PBE+D3(BJ) run on trigonal Te, under uniaxial strain of +1.6% in the [112̄0] direction finished: strain energy = 0.721 meV atom⁻¹, σ (uniaxial, tension positive) = 0.450 GPa
revPBE run on cubic NbTl₃Se₄ (I4̄3m), keeping the Tl₃VSe₄ lattice finished: orientationally averaged effective hole mass (harmonic average) = 0.717 m_0
MACE-MPA-0 (machine-learned potential) run on monoclinic Cd₃SSe₂ (Cm), under uniaxial strain of -1.5% in the [001] direction finished: strain energy = 1.173 meV atom⁻¹, σ (uniaxial, tension positive) = -0.859 GPa
revPBE run on SnC7 (P-43m), on the lattice of GeC7 finished: calculated smallest direct gap = 1.403 eV
PBEsol run on monoclinic CrAgO₂ (C2/m), biaxial ε∥ = +1.5%, (010) plane finished: V/N = 11.7 Å³/atom; vs experimental value: unstrained CrAgO2 (R-3m): volume 11.90 Å³/atom (diffraction)
PET-OMat-S (machine-learned potential) run on TaWCo6 (P-6m2), -3% uniaxial strain along [0001], other dimensions held finished: strain energy = 16.02 meV atom⁻¹, σ (uniaxial, tension positive) = -15.16 GPa
PBEsol run on trigonal Sn₂Pd₄Au₃ (P3̄m1) finished: mass density = 11.73 g/cm³, nearest-neighbor distance averaged over all atoms = 2.670 angstrom, lattice parameter a = 4.068 angstrom, length of lattice vector c = 12.38 angstrom, first-shell ⟨d⟩ at the Pd site = 2.872 angstrom
r2SCAN run on orthorhombic SnHfSrBaO₆ (Pmmm), under uniaxial strain of +0.8% in the [010] direction finished: V/N = 14.1 Å³/atom
RPBE+U run on tetragonal CoBa₂HgO₄ (P4/mmm) finished: calculated Eg = 0.00 eV
GFN1-xTB (tight binding) run on ordered W₀.₅Mo₀.₅Se₂, 2D slab, uniaxially strained by +2.4% along a shortest lattice vector, transverse dimensions unchanged finished: lowest optical phonon frequency at Γ (imaginary shown as negative) = 85.11 cm-1
PET-OMAD-S (machine-learned potential) run on tetragonal Al₄Ti₃Nb (P4/mmm) finished: formation energy per atom = -0.39 eV/atom
PBE0@PBE run on BiSb₅Te₉, 2D slab finished: calculated smallest direct gap = 1.744 eV